- BTe in Fmm2, +2.25% shear strain between [010] and [100]: TASK (remark: doubtful) mean electron mass 0.37 m_e
- Ag3 Co2 Cu2 in #12: MACE-MPA-0 (machine-learned potential) energy of formation 0.3 eV/atom
- Bi1 Ga1 Sn1 in #107, +1% biaxial strain parallel to (100), zero out-of-plane strain: rev-vdW-DF2 density of states within about 0.2 eV of the Fermi level 0.527 states/eV per atom, mean Fermi velocity 10.37 10⁵ m/s
- In1 Nb3 in #223, under biaxial strain of -1% in the (001) plane: MS0 volume 18 Å³/atom; vs measured: unstrained In1 Nb3 (Pm-3n): volume = 18.64 Å³/atom (diffraction)
- C2H8CdI2N4O2 in #14: DFT-PBEsol calculated band gap 2.8 eV
- Mo4NbN4 in I4/m: DFT-PBEsol lowest optical phonon at the zone centre (negative if imaginary) -133.4 cm⁻¹
- Mn1 S4 Y2 in #36, without spin polarization: DFT-PBEsol (remark: doubtful) energy relative to the ferromagnetic start 696.7 meV per Mn atom
- C6 Co1 Cu3 N6 in #162: DFT-HSE06 (remark: doubtful: it includes the strain energy of another functional's geometry) energy of formation 0.2 eV/atom
- Al2 Mo4 Nb1 Pt1 in #6: DFT-r2SCAN volume 16 Å³/atom
- Ga2 S1 Se1 in #160: rev-vdW-DF2 volume 23 Å³/atom
- As4 Ba1 Ca1 Mg4 in #65: DFT-HSE06 density 3.896 g/cm³, mean distance to the nearest neighbour 2.826 Å, lattice constant a 6.018 Å, lattice constant b 13.54 Å, lattice constant c 6.009 Å, mean distance from the As site to its 4 nearest neighbours 2.660 Å
- Au4 Ni4 Zr1 in #139: PET-OMat-S (machine-learned potential) shear modulus (Hill average) 49.13 GPa, Young's modulus (Hill average) 133.9 GPa, elastic constant C11 250.9 GPa, elastic constant C12 97.82 GPa, elastic constant C13 138.5 GPa, elastic constant C33 213.2 GPa
- C36H30Te6 in #2: rVV10 energy of formation 0.1 eV/atom
- TaAsTe in P4/nmm: SCAN density of states within about 0.2 eV of the Fermi level 0.596 states/eV per atom
- Be2 Se3 Te2 Zn3 in #160, pressure: 1 GPa: GW (G0W0@r2SCAN) calculated band gap 2.3 eV
- Hg1 Se1 Te4 Zn4 in #8, pressure: 1.5 GPa: DFT-HSE06 longest distance from Se to its first shell of neighbours 2.523 Å, change in volume -2.851 %
- B3 Cr2 in #63: DFT-PBEsol bulk modulus 316 GPa
- hexagonal Y2O3 in #164, ε_[1-100] = -3.6%, uniaxial: DFT-PBEsol volume 13 Å³/atom; vs measured: unstrained Y2O3 (Ia-3): volume = 14.90 Å³/atom (295 K, diffraction)
- Lu3ScGe4 in Cm, +1% biaxial strain in the (010) plane: DFT-PBEsol volume 20 Å³/atom
- Ti2W3O12 in Pbcn: DFT-PBEsol calculated band gap 0.0 eV
- Ni1 O6 Ta2 in #113: PBE0 calculated band gap 5.1 eV
- Ag1 Gd1 O1 Se1 in #129: SevenNet-0 (machine-learned potential) energy of formation -2.0 eV/atom
- C3 N2 Ti6 in #12, under biaxial strain of -1% in the (010) plane: DFT-HSE06 calculated band gap 0.0 eV
- Pt6 Y1 Zr1 in #123: DFT-r2SCAN energy of formation -1.1 eV/atom